Crystal  Space group  System  Functional  Computed band gap [eV]  measured
GaIr$_{2}$Mn  P4/mmm  -  r²SCAN  0.00  -
AtCl$_{2}$I  P$\bar{1}$  at 1 GPa  ωB97X  5.31  -
Br$_{2}$H$_{6}$SSe  R3m  -0.5% isotropic strain within the (0001) plane  HSE06+D3  5.44  -
ZrS3  Cmcm  -  EV93  1.30  ZrS3 (P21/m): band gap 2.0 eV (roughly, at an unstated temperature)
AgCu$_{4}$Dy  F$\bar{4}$3m  fixed UAgCu$_{4}$ cell  HISS  0.00  -
ordered Zr$_{0.6}$Ti$_{0.4}$Se$_{2}$  C2/m  -  r2SCAN+D3(BJ)  0.18  -
MoS$_{3}$Sr  Pm$\bar{3}$m  -  GGA-PBEsol  0.00  -
Ca$_{2}$EuSn$_{4}$  Immm  -  HSE  0.00  -